Simulation summary

DFT (PBEsol) predicts that wolfram (space group Im-3m, no. 229) has a mean atomic volume of 15.7 Å³ per atom. In the lab, it shows a volume of 15.85 Å³/atom (298 K, diffraction). PET-MAD-S 1.6 (machine-learned potential) predicts that Cd5SeTe4 (space group Cm) has a mean atomic volume of 33.9 Å³ per atom. DFT (PBEsol) gives PtSrSi (space group P213, no. 198) a near-Fermi-level density of states (DOS, window half-width ≈ 0.4 eV) of 0.251 states/eV per atom. PET-OMAD-S (machine-learned potential) gives LiBS2 (space group I-42d) a bulk modulus B0 of 70 GPa. TPSS predicts that neutral interstitial Cu in Nb2YLaO8 (space group C2, no. 5) (simulation box of 24 atoms) has a theoretical maximum bandgap in the neighbourhood of the Fermi energy of 2.051 eV and a theoretical HOMO-LUMO energy gap ΔEHL of 0.000 eV. SCAN gives a sheet of SbNbN2Cl2 (space group R3m) (2 layers) (remark: doubtful) an electron work function of 6.51 eV. DFT (PBEsol) predicts that γ-titanium monoaluminide has an E_f of -0.41 eV atom⁻¹. When TiAl (P4/mmm) is measured, the formation enthalpy is -72.7 kJ/mol. PBE+D3(BJ) gives calcium dichloride (space group P-3m1, no. 164) a theoretical E_gap of 5.21 eV. When CaCl2 (Pnnm) is measured, the band gap is 10.5 eV (single crystal, XPS and quantum yield). revPBE gives Zn2SeS (space group P-4m2, no. 115) a theoretical E_gap of 1.51 eV. PW91 gives ScInSi2O7 (space group C2) a mean atomic volume of 12.1 Å³ per atom. DFT (LDA) gives In8Al2P6SbAs3 (space group Pm) a mean atomic volume of 25.5 Å³ per atom. r2SCAN+D3(BJ) predicts that I replacing Se (3-fold site) in BiSbSeTe2 (space group Cm, no. 8) (1 of 6 replaced) has a cell length a of 7.553 Å, a length of lattice vector b of 4.275 Å, a c-axis length of 20.40 Å, a mean distance between the dopant and its 3 nearest neighbours of 3.238 Å and a per-atom volume change ΔV/V0 of 2.970 %. DFT (r2SCAN) predicts that a neutral missing In atom (site 4 of 5) in In5P4As (space group Cm, no. 8) (simulation box of 30 atoms) has a mean outward relaxation of the nearest neighbours around the defect of -0.160 Å and a largest atomic shift in the host crystal of 0.206 Å. MACE-MPA-0 (machine-learned potential) gives Co4HfZrSi4 (space group Cmmm) a mean atomic volume of 13.5 Å³ per atom. PET-OMat-S (machine-learned potential) predicts that a (001)-oriented diamond cubic elemental silicon surface (space group Fd-3m, no. 227) (8.2 Å layer with hydrogen surface passivation) has a surface energy referenced to the bulk and molecular H2 of 0.386 J m⁻². DFT (PBE) predicts that the (101) surface of C16 Zr2Ni (space group I4/mcm) (4.1 Å film) has an average nearest-neighbor distance ⟨dNN⟩ of 2.523 Å, a distance between the top and bottom atomic planes of the slab of 2.458 Å and a shortest interatomic contact of 2.449 Å. DFT (r2SCAN) predicts that the (100) surface of MgAlB4 (space group Immm) (9.1 Å film) has a near-Fermi-level density of states (DOS, window half-width ≈ 0.2 eV) of 0.162 states/eV per atom. DFT (PBE) predicts that P replacing N (site 1 of 3) in Ti2Hf3N5 (space group C2/m, no. 12) (1 of 15 replaced) (remark: doubtful) has an energy of substitution of 2.93 eV. DFT (r2SCAN) predicts that a neutral missing Mg atom in h-BN-type magnesia (simulation box of 32 atoms) has a total spin moment ms of the cell of 2 μ_B and a highest spin moment of any atom of 0.324 μ_B. WC gives a (110)-oriented Co3Mn surface (space group P4/mmm, no. 123) (film 3.9 angstroms in thickness) a near-Fermi-level density of states (DOS, window half-width ≈ 0.2 eV) of 0.878 states/eV per atom, a spin polarization near EF of -36.60 % and a highest spin moment of any atom of 3.342 μ_B. r2SCAN+D4 predicts that a (10-10)-oriented 2H-carborundum surface (10.7 Å layer with hydrogen surface passivation) (remark: doubtful: it includes the strain energy of another functional's geometry) has a surface energy referenced to the bulk and molecular H2 of 0.159 J m⁻². DFT (PBEsol) gives neutral interstitial Li in TiSnPb2O6 (space group P4mm, no. 99) (simulation box of 30 atoms) a theoretical maximum bandgap in the neighbourhood of the Fermi energy of 2.041 eV and a theoretical HOMO-LUMO energy gap ΔEHL of 0.000 eV. DFT (PBEsol) predicts that a (010)-oriented disodium telluride surface (space group Pnma, no. 62) (film 9.6 angstroms in thickness) has an ionization potential (IP) of 4.24 eV. MACE-MPA-0 (machine-learned potential) predicts that Cs5RbCl6 (space group P-3m1) has a mean atomic volume of 42.6 Å³ per atom.